Calculated properties

compound; symmetry; measured; theory; bulk modulus divided by modulus of rigidity; longitudinal wave velocity [km/s]; S-wave velocity VS [km/s]; average speed of sound [km/s]; Debye temperature TD [K]; minimal lattice thermal conductivity (k_min) [W m⁻¹ K⁻¹]
BaMn2Sb2; I4/mmm; Debye temperature 207 K (tetragonal ThCr2Si2-type, calorimetric, PPMS calorimetry); r2SCAN+rVV10; 1.89; 3.50; 1.95; 2.17; 214; 0.45